Computed values

Task: estimate the DFT (LDA) result for A15 triniobium aluminide (Pm-3n).
Answer: spin moment of Nb 0.00 μB

Q: What does PBE0 give for scheelite-type barium molybdate?
A: The computed least direct gap is 6.50 eV.
As measured, it has an optical gap of 4.3 eV (scheelite, powder, solid-state synthesis at 900 C, crystallite size 154 nm, UV-Vis absorption).

Task: estimate the B3LYP result for LiV3O8 (P21/m) (remark: the highest of several in any direction).
Answer: LO phonon at Γ 1090 cm⁻¹

Q: What does vdW-DF3-opt2 give for Y2Mo4O15 (P21/c)?
A: The lattice constant a is 6.782 Å, the lattice constant b is 9.630 Å, the lattice constant c is 10.550 Å and the cell angle β is 105.55 degrees.
Experiment gives it a = 6.811, b = 9.583, c = 10.512 Å (monoclinic, single crystal, 293 K, single-crystal X-ray diffraction, on the paper's own axes).